Computed values

LDA run on LaAuCoGe2 (space group I-4m2, #119) (remark: doubtful: it includes the strain energy of another functional's geometry) finished: heat of formation = -0.53 eV per atom
PBEsol run on YAlGa6N8 (space group C2/m, #12) finished: heat of formation = -0.45 eV per atom
LDA run on AlSiGeTaO8 (space group I-4m2) finished: heat of formation = -2.80 eV per atom
PBEsol run on MnFeTiO5 (space group Cm, #8) finished: heat of formation = -2.04 eV per atom
PBE run on CoCuAl2 (space group P-6m2, #187) finished: heat of formation = -0.25 eV per atom
optB88-vdW run on HfSSe (space group P-3m1, #164), P-3m1-type order, 38% pairs of dissimilar atoms finished: heat of formation = -1.66 eV per atom
PBEsol run on Cd3PSb (space group Cmme, #67) finished: heat of formation = 0.14 eV per atom
SevenNet-l3i5 (machine-learned potential) run on ordered In0.6Ga0.4As0.4Sb0.6 (space group Cm, #8) finished: heat of formation = -0.17 eV per atom
WC run on Ge5SSe2Te2 (space group P1) (remark: doubtful: it includes the strain energy of another functional's geometry) finished: heat of formation = -0.17 eV per atom
PET-MAD-S 1.6 (machine-learned potential) run on HfZr2N3 (space group P-3m1, #164) finished: heat of formation = -1.96 eV per atom
PBE+D3(BJ) run on ordered Hf0.5Ti0.5O2 (space group P-3m1, #164) finished: heat of formation = -3.01 eV per atom; vs measured: HfTiO4 (orthorhombic alpha-PbO2 type, disordered, Pbcn): formation enthalpy -2034 kJ/mol (powder, 298 K, oxide-melt solution calorimetry with tabulated oxide enthalpies)
PBE run on silicon carbide (space group P-6m2, #187) finished: heat of formation = 1.03 eV per atom; vs measured: SiC (β, cubic, F-43m): formation enthalpy -65.3 kJ/mol (298 K)
PW91 run on Cd3SSeTe (space group P3m1, #156) (remark: doubtful: it includes the strain energy of another functional's geometry) finished: heat of formation = -0.54 eV per atom
optB88-vdW run on ZrNbCrN3 (space group Imm2, #44) (remark: doubtful: it includes the strain energy of another functional's geometry) finished: heat of formation = -1.41 eV per atom
PBEsol run on theta-Ga2Cu (space group P4/mmm) finished: heat of formation = 0.01 eV per atom
PBE run on La2ScFeO6 (space group P-6m2, #187) (remark: not the ground state) finished: heat of formation = -2.86 eV per atom